First-principles data

Li3VNi3O8 (space group R-3m) | DFT-PBE | ρ 4.433 g/cm3 | mean nearest-neighbour distance 1.960 Å | lattice constant a 5.793 Å | lattice constant c 14.54 Å | mean bond length between the V site and its 6 nearest neighbours 1.898 Å
zincblende magnesium telluride | DFT-PBE | arithmetic mean of the Voigt and Reuss shear moduli 12.52 GPa | VRH Young's modulus 33.46 GPa | c11 44.38 GPa | c12 29.07 GPa | c44 17.40 GPa
Pt3NiSi4 (space group Pm), (001) biaxial strain, ε = +1% | DFT-PBEsol | lattice constant a 5.516 Å | lattice constant b 3.562 Å | lattice constant c 5.819 Å | ρ 10.98 g/cm3 | mean nearest-neighbour distance 2.373 Å | d_min(Ni–first shell) 2.344 Å
β-diniobium nitride (space group P-31m) | DFT-PBEsol | E_form -1.10 eV/atom; vs measured: formation enthalpy -255.6 kJ/mol (298.15 K, combustion bomb calorimetry)
Zn3SeTe2 (space group Imm2) | Stillinger-Weber (force field) | cell volume per atom 26.4 Å³ per atom
WMoGe2Si2 (space group Cm) | PET-OMat-S (machine-learned potential) | E_form -0.19 eV/atom
CuAu-ordered GaAlAs2, under uniaxial strain of -3% in the [100] direction | DFT (LDA) | harmonic mean of the directional hole effective masses 0.156 m0 | strain energy Es 7.531 meV/atom | stress along the uniaxial loading direction (positive for tension) -3.682 GPa
Zn3SSeTe (space group Cm), under uniaxial strain of -1.6% in the [010] direction | DFT-PBE | strain energy Es 1.643 meV/atom | stress along the uniaxial loading direction (positive for tension) -1.230 GPa
Ta2Nb4AsP5 (space group Cm), uniaxially strained by +2% along [010], zero transverse strain | DFT (r2SCAN) | calculated band gap 0.00 eV
CdSnO2 (space group P4mm) | rev-vdW-DF2 | cell volume per atom 17.4 Å³ per atom
titanium arsenide (TiAs) (space group F-43m) | DFT-PBEsol | DOS within ~0.2 eV of EF 1.000 states/eV per atom | mean carrier speed at the Fermi energy 2.844 10⁵ m/s | E − E(P63/mmc) 750.5 meV/atom
HgMgSeTe (space group Pmm2), lattice parameters set to HgCdSeTe values | PBE0 | calculated direct band gap 1.650 eV
GeSc2SeTe3 (space group Imm2), +4.5% biaxial strain in the (100) plane, other dimensions held | DFT-PBE | mean nearest-neighbour distance 2.780 Å | d_min(Se–first shell) 2.540 Å | longest Se–neighbour distance in the first coordination sphere 2.910 Å
Rb2InCuCl6 (space group Fm-3m), (001) biaxial strain, ε = +1.2% | DFT (r2SCAN) | cell volume per atom 25.9 Å³ per atom
lanthanum aluminum germanide (LaAlGe) (space group I41md) | DFT (r2SCAN) (remark: doubtful) | DOS within ~0.2 eV of EF 0.187 states/eV per atom
MgZn3O4 (space group P3m1), -2.25% biaxial strain in the (10-10) plane | DFT-PBE | cell volume per atom 12.1 Å³ per atom
Ge2Si (space group I-4m2) | DFT (r2SCAN) | cell volume per atom 21.8 Å³ per atom
Cu2PbSnSe5 (space group P3m1) | DFT (LDA) | cell volume per atom 20.7 Å³ per atom
WRe (space group P3m1), at 16 GPa | DFT-PBE | calculated band gap 0.00 eV
Hf4AlSiC2 (space group Pm), at 20 GPa | DFT (r2SCAN) | DOS within ~0.2 eV of EF 0.239 states/eV per atom
cubic barium stannate (space group Pm-3m), under uniaxial strain of +0.5% in the [111] direction | rigid-ion Morse (force field) (remark: without LO-TO splitting) | highest optical phonon frequency at Γ 666 cm⁻¹; vs measured: BaSnO3 (cubic perovskite, Pm-3m): highest zone-centre phonon 723 cm⁻¹ (single crystal, LO3 mode, flux-grown, far-IR spectroscopy)
Ga2AlAsSb2 (space group I-4m2) | DFT (r2SCAN) | calculated band gap 0.00 eV
NaGaO2 (space group R-3m) | DFT-PBEsol | cell volume per atom 10.3 Å³ per atom; vs measured: NaGaO2 (Pna21): volume 13.12 Å³/atom (diffraction)
MgH4ZnO4 (space group P2/m), +2.4% biaxial strain in the (100) plane | HSE06@PBE | calculated band gap 4.86 eV
yttrium orthoaluminate (YAlO3) (space group R-3), at 4.5 GPa | DFT-PBEsol | calculated direct band gap 4.803 eV
HfMoS3 (space group P21/m) | MACE-MPA-0 (machine-learned potential) | K0 88 GPa
barium metaplumbate (BaPbO3) (space group Imma), initialized in the C2/m phase | DFT-PBE (remark: doubtful: it includes the strain energy of another functional's geometry) | E − E(Pm-3m) -33.57 meV/atom
TaVS5 (space group Pmm2), [100], [010] shear strain component = +2.25% | r²SCAN+D3(BJ)-ATM | calculated band gap 0.00 eV
rocksalt aluminum arsenide (space group Fm-3m) | DFT (LDA) | cell volume per atom 17.7 Å³ per atom; vs measured: AlAs (F-43m): volume 22.67 Å³/atom (diffraction)
NaBr (space group P63/mmc), started as wurtzite | DFT (r2SCAN) | E_form -1.85 eV/atom; vs measured: NaBr (B1, Fm-3m): formation enthalpy -361.4 kJ/mol (298 K)
GaNbZr2H6 (space group Amm2), at 1.5 GPa | DFT-PBE | DOS within ~0.2 eV of EF 0.367 states/eV per atom
AgMg2GaSe4 (space group Pmn21), +3.6% biaxial strain in the (010) plane, other dimensions held | CHGNet 0.3.0 (machine-learned potential) | strain energy Es 22.37 meV/atom | mean in-plane normal stress in the tension-positive convention 3.603 GPa